Computed values

Q: What does LDA give for trigonal tellurium (+1.5% biaxial strain in the (11-20) plane) (remark: without LO-TO splitting)?
A: The highest optical phonon frequency at Γ is 124 cm^-1.
Experimentally, unstrained Te (hexagonal (trigonal) tellurium, P3121) has a highest zone-centre phonon of 141.1 cm⁻¹ (Raman).

Q: What does SevenNet-l3i5 (machine-learned potential) give for Pb2ZrSnO6 [R3m] (remark: without LO-TO splitting)?
A: The highest optical phonon frequency at Γ is 734 cm^-1.

Task: estimate the PBEsol result for AlBaSiH [P3m1] (remark: without LO-TO splitting).
Answer: highest optical phonon frequency at Γ 1231 cm^-1

Q: What does PBEsol give for SrSnO3 [Pm-3m] (at 20 GPa) (remark: without LO-TO splitting)?
A: The highest optical phonon frequency at Γ is 845 cm^-1.

Q: What does EAM (force field) give for Cu₃Co₅ [P6̄m2] (remark: without LO-TO splitting)?
A: The highest optical phonon frequency at Γ is 309 cm^-1.

Q: What does PET-OMAD-S (machine-learned potential) give for NaCdSb [P4/nmm] (remark: without LO-TO splitting)?
A: The highest optical phonon frequency at Γ is 152 cm^-1.

Task: estimate the SevenNet-0 (machine-learned potential) result for Al₂GaSc₂As₅ [Imm2] (remark: without LO-TO splitting).
Answer: highest optical phonon frequency at Γ 299 cm^-1

Task: estimate the PET-OMat-S (machine-learned potential) result for SnCoNi₂ [Fm3̄m] (remark: without LO-TO splitting).
Answer: highest optical phonon frequency at Γ 215 cm^-1